Calculated properties

compound & space group & system & method & remark & cell volume per atom [Å^3/atom] & experiment \\
\hline
IBrCl$_2$ & P$\bar{1}$, No. 2 & at p = 8 GPa & HSE06+D3 & - & 24.1 & - \\
MoNbS2Se2 & P-6m2 & - & r²SCAN+D3(BJ) & - & 19.9 & - \\
LuIn$_2$GaO$_6$ & P$\bar{6}$m2, No. 187 & - & DFT-r2SCAN & - & 12.8 & - \\
TiNbC & R$\bar{3}$m, No. 166 & - & SG4 & - & 13.4 & - \\
InGa$_2$PSb$_2$ & P3m1, No. 156 & at p = 2 GPa & rMS-RPBEl & - & 27.3 & - \\
NbRuAl & P$\bar{6}$m2, No. 187 & - & rMS-RPBEl & - & 15.6 & - \\
r-BN & R3m & - & r²SCAN+rVV10 & - & 8.7 & BN (F-43m): volume 5.91 Å³/atom (diffraction) \\
Sc$_4$Se$_3$STe$_2$ & C2, No. 5 & biaxial ε$_∥$ = -1%, (010) plane & DFT-PBEsol & - & 25.1 & - \\
Ag$_3$AuTeSe & R3, No. 146 & biaxial ε$_∥$ = -0.8%, (0001) plane & revTPSS & - & 22.8 & - \\
BaMgCu$_2$V$_2$O$_8$ & P$\bar{3}$, No. 147 & - & r²SCAN+D3(BJ)-ATM & - & 12.2 & - \\
LaPtNiGa & R3m, No. 160 & - & r²SCAN+rVV10 & - & 19.5 & - \\
NaLa$_2$TaO$_6$ & P2$_1$/c, No. 14 & biaxial ε$_∥$ = -0.8%, (010) plane & DFT-PBEsol & - & 13.6 & - \\
MoW$_2$Co & Ama2, No. 40 & - & DFT (LDA) & doubtful & 14.0 & - \\
Ca$_2$C$_3$ & C2/m, No. 12 & - & DFT-r2SCAN & - & 14.6 & - \\
LaHfAs & P4/nmm & - & PET-MAD-S 1.6 (machine-learned potential) & - & 24.3 & - \\
Ti$_2$NiGa & P4/mmm, No. 123 & - & DFT-PBEsol & - & 14.0 & - \\